| formula | space group | system | functional | remark | volume [Å³/atom] | experiment |
|---|---|---|---|---|---|---|
| Ta₂Nb | C2/m, no. 12 | - | PET-OMAD-S (machine-learned potential) | - | 17.6 | - |
| Sc₂HfCu | P4/mmm, no. 123 | - | GGA-PBEsol | - | 19.3 | - |
| NaRhS₂ | R3̄m, no. 166 | - | r²SCAN | - | 17.6 | - |
| CsNaOsO4 | I-4 | -0.5% biaxial strain in the (100) plane | GGA-PBEsol | - | 22.9 | - |
| Rb₂AuCl | Cmcm, no. 63 | +2.4% axial strain in the [010] direction | r²SCAN | - | 37.2 | - |
| K2Ta2SeS3 | P3m1 | - | r²SCAN | - | 20.5 | - |
| ordered Mg₀.₄Hg₀.₆Se₀.₆Te₀.₄ | R3m, no. 160 | biaxial ε_∥ = -1.5%, (0001) plane | PBEsol+D3(BJ) | - | 29.1 | - |
| SrCuGe | I4₁md, no. 109 | - | AM05 | - | 22.4 | - |
| CaCdV₂O₇ | C2, no. 5 | - | GGA-PBEsol | - | 14.3 | - |
| trigonal barium disilicide | P3̄m1, no. 164 | - | OFR2 | - | 24.9 | volume 25.20 Å³/atom (diffraction) |
| PbZn₃Te₄ | P4̄3m, no. 215 | - | HSE | - | 33.4 | - |
| BeZnTe₂ | P3m1, no. 156 | - | optPBE-vdW | - | 26.4 | - |
| ordered Mg₀.₅Cd₀.₅GeP₂ | I4̄, no. 82 | - | GGA-PBEsol | - | 22.0 | - |
| GaAlNP | P3m1, no. 156 | - | HSE | - | 15.4 | - |
| KTlLi₃I₅ | Cm, no. 8 | - | MACE-MPA-0 (machine-learned potential) | - | 36.0 | - |
| Ga₂B₂As₃Sb | Cm, no. 8 | - | PET-OMAD-S (machine-learned potential) | - | 18.8 | - |
| Hf₂SnBi₃ | P4̄m2, no. 115 | - | r2SCAN+SOC | - | 25.8 | - |
| MgHg3SeTe3 | R3m | +0.8% biaxial strain in the (0001) plane | PET-OMat-S (machine-learned potential) | - | 35.1 | - |
| ordered SrLiSi₀.₅Ge₀.₅ | P4mm, no. 99 | - | DFT-LDA | - | 22.8 | - |
| Y2SSeH2 | P-3m1 | - | vdW-DF3-opt2 | - | 15.6 | - |
| Mg2Rh3In | Cmmm | - | WC | - | 15.5 | - |
| Al₃AsSb₂ | I4̄m2, no. 119 | -1.5% axial strain in the [001] direction | r²SCAN | - | 27.1 | - |
| SrAuCuSi2 | I-4m2 | -0.8% uniaxial strain along [001] | GGA-PBEsol | - | 18.1 | - |
| zincblende strontia | F4̄3m, no. 216 | - | r²SCAN | doubtful: two programs disagree under PBEsol | 21.9 | SrO (Fm-3m): volume 17.19 Å³/atom (298 K, diffraction) |